| Formula | Symmetry | Case | Functional | Remark | Polycrystalline P-wave velocity [km s⁻¹] | Aggregate shear-wave velocity V<sub>S</sub> [km s⁻¹] | Elastic Debye temperature θ<sub>D</sub> [K] | lab value |
|---|---|---|---|---|---|---|---|---|
| Co<sub>3</sub>CuO | Pm-3m, no. 221 | - | PET-OMat-S (machine-learned potential) | - | 4.043 | 1.873 | 273.2 | - |
| YMgAl<sub>4</sub> | F-43m, no. 216 | - | MACE-MPA-0 (machine-learned potential) | - | 6.038 | 3.183 | 393.3 | - |
| Co<sub>2</sub>Pt<sub>2</sub>Cu<sub>3</sub> | C2/m, no. 12 | - | PBEsol | - | 4.799 | 2.383 | 344.4 | - |
| TiAg<sub>3</sub> | I4/mmm, no. 139 | - | PBEsol | - | 4.439 | 2.104 | 277.0 | - |
| MnFe4Co2Pt | I4/mmm | - | PBEsol | - | 5.647 | 2.925 | 427.2 | - |
| C15 TaV<sub>2</sub> | - | - | MACE-MPA-0 (machine-learned potential) | - | 5.791 | 3.082 | 414.4 | Debye temperature = 295 K (polycrystal, from elastic constants, resonant ultrasound spectroscopy) |
| Sc3PbO | Pm-3m | - | SevenNet-l3i5 (machine-learned potential) | - | 4.933 | 2.688 | 339.3 | - |
| YCrPt<sub>6</sub> | P4/mmm, no. 123 | - | PBEsol | - | 4.372 | 2.189 | 292.4 | - |
| Fe2B3 | Cmcm | - | r2SCAN | - | 7.389 | 4.361 | 725.6 | - |
| Mg2GdCu | I4/mmm | - | HSE06 | - | 3.540 | 1.697 | 205.0 | - |
| TiFe<sub>2</sub>In | P4/mmm, no. 123 | - | r2SCAN | doubtful | 4.975 | 2.831 | 377.0 | - |
| Y<sub>4</sub>BSeS<sub>2</sub> | Imma, no. 74 | Imma site ordering, fraction of unlike pairs = 62% | PBEsol | - | 5.929 | 3.476 | 418.8 | - |
| LiYRhSb | F-43m, no. 216 | - | SevenNet-0 (machine-learned potential) | - | 4.416 | 1.751 | 223.2 | - |
| Sc<sub>3</sub>CdIr<sub>4</sub>Rh<sub>4</sub>Al<sub>4</sub> | P-43m, no. 215 | - | SevenNet-0 (machine-learned potential) | - | 4.474 | 1.461 | 199.6 | - |
| CoPt | Pnma | - | r2SCAN | - | 4.601 | 2.193 | 309.6 | - |
| Nb<sub>3</sub>Cr | P4/mmm, no. 123 | - | PBEsol | - | 5.364 | 2.099 | 281.6 | - |
| W<sub>3</sub>Pb | Pm-3n, no. 223 | - | PET-OMAD-S (machine-learned potential) | - | 4.407 | 2.195 | 284.7 | - |
| Mg<sub>3</sub>Cu<sub>3</sub>As<sub>4</sub> | P-43m, no. 215 | - | PET-OMat-S (machine-learned potential) | - | 4.327 | 1.914 | 235.8 | - |
| Ga<sub>4</sub>AlP<sub>2</sub>As<sub>3</sub> | Imm2, no. 44 | - | r2SCAN | - | 5.688 | 3.337 | 394.4 | - |
| Ba4Co | Pm-3m | - | MACE-MPA-0 (machine-learned potential) | - | 2.377 | 1.245 | 112.0 | - |
| TaPt<sub>2</sub> | Fd-3m, no. 227 | - | MACE-MPA-0 (machine-learned potential) | - | 4.465 | 2.389 | 312.6 | - |
| VRuCoGa | P4mm, no. 99 | - | r2SCAN | - | 6.160 | 3.335 | 475.2 | - |
| AuSn | Cmmm, no. 65 | - | PBEsol | - | 2.815 | 0.644 | 79.22 | - |
| LiVPtZn | F-43m, no. 216 | - | PET-OMat-S (machine-learned potential) | - | 4.882 | 2.442 | 341.9 | - |